Formula  Symmetry  Method  Theoretical band gap [eV]  measured
cubic SF₇B  P23  HSE06+D3  7.74  -
GeTaS3  Pnma  DFT-r2SCAN  0.00  -
BaTaNbO6  P3  DD-r²SCANH with spin-orbit coupling  6.72  -
hexagonal SnP₂O₇  P6₃/m  DFT-HSE06  6.33  -
AgRhO2  P63/mmc  DFT-r2SCAN  0.89  AgRhO2 (R-3m): optical gap 1.7 eV (the onset of absorption, at an unstated temperature, by diffuse reflectance, on a powder in KBr)
rhombohedral AuScS₂ (gold scandium sulfide)  R3̄m  DFT-HSE06  2.07  -
trigonal CuScTe₂ (copper scandium telluride)  P3m1  r²SCAN+rVV10  0.38  -
cubic GaSr₂GeO₆  Fm3̄m  r²SCAN+rVV10  0.00  -
orthorhombic KGaPO₄F  Pna2₁  DFT-HSE06  6.46  -
BeGeP2  Pna21  DFT-HSE06  1.46  -
monoclinic NaAlSi₆OC₄N₁₄  P2₁  PBE0  6.46  -
monoclinic Al₆O₁₉P₄  C2  DFT-HSE06  6.94  -
orthorhombic KTlSe (potassium thallium selenide)  Pmn2₁  DD-r²SCANH with spin-orbit coupling  1.82  -
RuTe2  P-31m  DFT-HSE06  0.63  RuTe2 (Pa-3): band gap 0.39 eV (single crystal, optical absorption)
orthorhombic NaGaSnO₄ (sodium gallium tin oxide)  Pnma  DFT-HSE06  3.42  -
tetragonal ZrBiYPbO₆  P4bm  DFT-HSE06  2.77  -